DFT results

| formula | symmetry | system | method | remark | calculated band gap [eV] | experiment |
|---|---|---|---|---|---|---|
| tetragonal Ti6RuCu | I4/mmm | - | r²SCAN | - | 0.0 | - |
| Ir7Ni3 | C2/m | - | GGA-PBEsol | - | 0.0 | - |
| Mg7CdSi4 | P-43m | - | TPSS | - | 0.0 | - |
| KNa5As2 | Immm | - | WC | - | 0.0 | - |
| ScHfIn | P4/nmm | - | r²SCAN | - | 0.0 | - |
| tetragonal Sc3Co2Ga | P4/mmm | no spin | GGA-PBEsol | - | 0.0 | - |
| rhombohedral Zr3TiSe8 | R-3m | at 1 GPa | r²SCAN+D3(BJ) | - | 0.1 | - |
| rhombohedral ScInN2 | R-3m | - | LDA | - | 1.7 | - |
| Hf2NbSe3Te3 | P3m1 | +1% biaxial strain in the (0001) plane | HSE06 | - | 0.0 | - |
| tetragonal B7N4P3 | I-4m2 | +2% uniaxial strain along [100] | r²SCAN | - | 0.9 | - |
| orthorhombic CuOF | Pna2_1 | - | r²SCAN+D3(BJ) | - | 0.0 | - |
| monoclinic As2Te5 | C2/m | +2% biaxial strain in the (100) plane, other dimensions held | HSE06+D3(BJ) | - | 0.0 | - |
| trigonal ZrSn3S7Te | P3m1 | -0.8% uniaxial strain along [1-100] | rev-vdW-DF2 | - | 0.0 | - |
| rhombohedral Y4Zn2Al | R-3m | - | HSE06 | - | 0.0 | - |
| p-chloranil (C6Cl4O2) | - | +1.5% biaxial strain in the (001) plane | r²SCAN+D3(BJ) | - | 1.6 | - |
| orthorhombic Nb4Al | Fmmm | -1.5% uniaxial strain along [001] | SCAN+rVV10 | - | 0.0 | - |
| trigonal Ir2Pt7 | P-31m | - | AM05 | - | 0.0 | - |
| hexagonal ZrNbSi2 | P-6m2 | at 5 GPa | GGA-PBEsol | - | 0.0 | - |
| Mg3SnSi2O8 | C2/m | +1% biaxial strain in the (100) plane | HSE06 | - | 3.3 | - |
| C16H12N8Se2 | P-1 | - | rVV10 | - | 1.8 | - |
| triclinic C34H44 | P-1 | at 1 GPa | HSE06+D3 | - | 2.1 | - |
| tetragonal WCo2Zn | P4/mmm | - | HSE12 | - | 0.0 | - |
| Mn4Co2GaSi | P-4m2 | -1.2% biaxial strain in the (001) plane | GGA-PBEsol | doubtful | 0.0 | - |
| W2Ir3Ru3 | P-3m1 | on the lattice of Nb2Ir3Ru3 | HSE06 | - | 0.0 | - |
| Ta2W3N5 | Amm2 | at 10 GPa | GGA-PBEsol | - | 0.0 | - |
| HfFe2Al | Fm-3m | +2% uniaxial strain along [110] | HISS | - | 0.0 | - |
| hexagonal TiCoGe | P-62m | - | MS2 | - | 0.0 | - |
| monoclinic H3PSe4 | Cm | - | HSE06+D3 | - | 3.0 | - |
| triclinic Zn2In2GaGe | P1 | +1.6% biaxial strain in the (001) plane | HISS+SOC | - | 0.0 | - |
| hexagonal Co4RhNi | P-6m2 | - | HSE06 | - | 0.0 | - |
| BaCu2Se2 | Pnma | +3% biaxial strain in the (001) plane, other dimensions held | HSE06 | - | 1.6 | BaCu2Se2 (Pnma): optical gap 1.8 eV (roughly, at room temperature, by optical transmission and diffuse reflectance, on a polycrystal) |
| rhombohedral In2Al5P6As | R3m | +1.5% biaxial strain in the (11-20) plane | r²SCAN+rVV10 | - | 1.4 | - |